Task: estimate the DFT (LDA) result for rhombohedral ordered Mg<sub>0.2</sub>Zn<sub>0.8</sub>O in R3m (+3% biaxial strain in the (0001) plane).
Answer: directional harmonic mean hole mass ⟨1/m<sub>h</sub>*⟩⁻¹ 0.451 m0

Task: estimate the DFT-PBEsol result for tetragonal Sc<sub>2</sub>InYN<sub>4</sub> in P4/mmm (remark: doubtful: the gap is so narrow that the bands may be inverted).
Answer: directional harmonic mean hole mass ⟨1/m<sub>h</sub>*⟩⁻¹ 0.335 m0

Task: estimate the SCAN result for cubic ordered Mg<sub>0.5</sub>Zn<sub>0.5</sub>Al<sub>2</sub>O<sub>4</sub> in F-43m (remark: doubtful).
Answer: directional harmonic mean hole mass ⟨1/m<sub>h</sub>*⟩⁻¹ 1.098 m0

Q: What does DFT-PBEsol give for Sr2TiSnO6 in P4/mmm (at 4 GPa) (remark: doubtful)?
A: The directional harmonic mean hole mass ⟨1/m<sub>h</sub>*⟩⁻¹ is 1.060 m0.

Q: What does r²SCAN+D3(BJ) give for CaMg2Bi2 in P-3m1 (-1.5% uniaxial strain along [0001])?
A: The directional harmonic mean hole mass ⟨1/m<sub>h</sub>*⟩⁻¹ is 0.147 m0, the strain energy is 1.310 meV atom⁻¹ and the uniaxial stress (tension positive) is -0.945 GPa.
In the lab, unstrained CaMg2Bi2 (P-3m1) shows a hole mass of 0.46 m_e (single crystal, density-of-states mass from room-temperature Seebeck and Hall data).

Task: estimate the rev-vdW-DF2 result for trigonal ScGe<sub>2</sub>SbTe<sub>5</sub> in P3m1 (+1.5% biaxial strain in the (0001) plane).
Answer: directional harmonic mean hole mass ⟨1/m<sub>h</sub>*⟩⁻¹ 0.131 m0, strain energy 3.145 meV atom⁻¹ and ⟨σ<sub>∥</sub>⟩ (tension positive) 1.163 GPa

Q: What does DFT-PBEsol give for tetragonal In<sub>2</sub>Al<sub>5</sub>As<sub>7</sub> in I-4m2 (-3% biaxial strain in the (110) plane)?
A: The directional harmonic mean hole mass ⟨1/m<sub>h</sub>*⟩⁻¹ is 0.182 m0, the strain energy is 14.16 meV atom⁻¹ and the ⟨σ<sub>∥</sub>⟩ (tension positive) is -3.201 GPa.

Q: What does PW91 give for an atomically thin sheet of Sb<sub>2</sub>STe<sub>2</sub> (+2.4% biaxial strain in its plane) (remark: doubtful)?
A: The directional harmonic mean hole mass ⟨1/m<sub>h</sub>*⟩⁻¹ is 1.346 m0.

Task: estimate the PBE+D3(BJ) result for rhombohedral InGaO<sub>3</sub> in R3c (+4.5% uniaxial strain along [0001]) (remark: doubtful).
Answer: directional harmonic mean hole mass ⟨1/m<sub>h</sub>*⟩⁻¹ 1.435 m0

Q: What does DFT-PBEsol give for wurtzite-derived ZnSiN<sub>2</sub> (-3% uniaxial strain along [010])?
A: The directional harmonic mean hole mass ⟨1/m<sub>h</sub>*⟩⁻¹ is 1.026 m0, the strain energy is 8.871 meV atom⁻¹ and the uniaxial stress (tension positive) is -9.135 GPa.

Task: estimate the r²SCAN+rVV10 result for hexagonal ScPbPCl<sub>2</sub> in P-6m2.
Answer: directional harmonic mean hole mass ⟨1/m<sub>h</sub>*⟩⁻¹ 1.290 m0

Task: estimate the DFT (r2SCAN) result for orthorhombic Sr<sub>2</sub>BiNbO<sub>6</sub> in Amm2.
Answer: directional harmonic mean hole mass ⟨1/m<sub>h</sub>*⟩⁻¹ 1.526 m0

Q: What does PBEsol+D3 give for InGa3Se4 in P3m1 (-1.5% biaxial strain in the (0001) plane)?
A: The directional harmonic mean hole mass ⟨1/m<sub>h</sub>*⟩⁻¹ is 0.213 m0, the strain energy is 4.017 meV atom⁻¹ and the ⟨σ<sub>∥</sub>⟩ (tension positive) is -1.710 GPa.

Q: What does DFT-PBEsol give for ScAlN2 in Cm (-3% uniaxial strain along [001])?
A: The directional harmonic mean hole mass ⟨1/m<sub>h</sub>*⟩⁻¹ is 0.749 m0.

Q: What does DFT-PBE give for ZnPbSeTe in P3m1?
A: The directional harmonic mean hole mass ⟨1/m<sub>h</sub>*⟩⁻¹ is 0.401 m0.

Q: What does DFT-PBEsol give for monoclinic ordered AgTa<sub>0.5</sub>Nb<sub>0.5</sub>O<sub>3</sub> in C2 (remark: doubtful: the cells may differ in a second way, such as a distortion that only some of them made, so their differences needn't come from the stated change)?
A: The directional harmonic mean hole mass ⟨1/m<sub>h</sub>*⟩⁻¹ is 1.510 m0.